According to DFT (r2SCAN), Li3Mo6S8 [R3] has an atomic volume of 17.3 Å³ per atom.
At the DFT-PBE level, NiMgLa2O6 [R-3] shows an atomic volume of 11.7 Å³ per atom.
At the DFT (r2SCAN) level, LaPtAl [P-62m] shows an atomic volume of 21.8 Å³ per atom.
At the DFT-PBE level, Hg3TlO2F3 [Cm] shows an atomic volume of 20.3 Å³ per atom.
At the DFT (r2SCAN) level, ZnY2Ge [Pmc2_1] shows an atomic volume of 23.2 Å³ per atom.
According to DFT-PBE, Al3Sc3LiSi2 [Amm2] has an atomic volume of 17.7 Å³ per atom.
According to r²SCAN+rVV10, molybdenite (MoS2) [P6_3/mmc] has an atomic volume of 18.2 Å³ per atom. In the lab, MoS2 (P63/mmc) shows a volume of 17.86 Å³/atom (diffraction).
According to DFT (r2SCAN), PtCo3 [I4/mmm] has an atomic volume of 12.2 Å³ per atom.
At the r²SCANh level, AlCdPS [I2_12_12_1] shows an atomic volume of 22.5 Å³ per atom.
According to DFT-PBE, BSO4F [Cc] has an atomic volume of 12.3 Å³ per atom.
According to DFT (r2SCAN), NiSr2H4 [Pnma] has an atomic volume of 13.3 Å³ per atom.
According to r²SCANh, enargite-type Cu3PS4 has an atomic volume of 17.2 Å³ per atom. When Cu3PS4 (Pmn21) is measured, the volume is 17.52 Å³/atom (diffraction).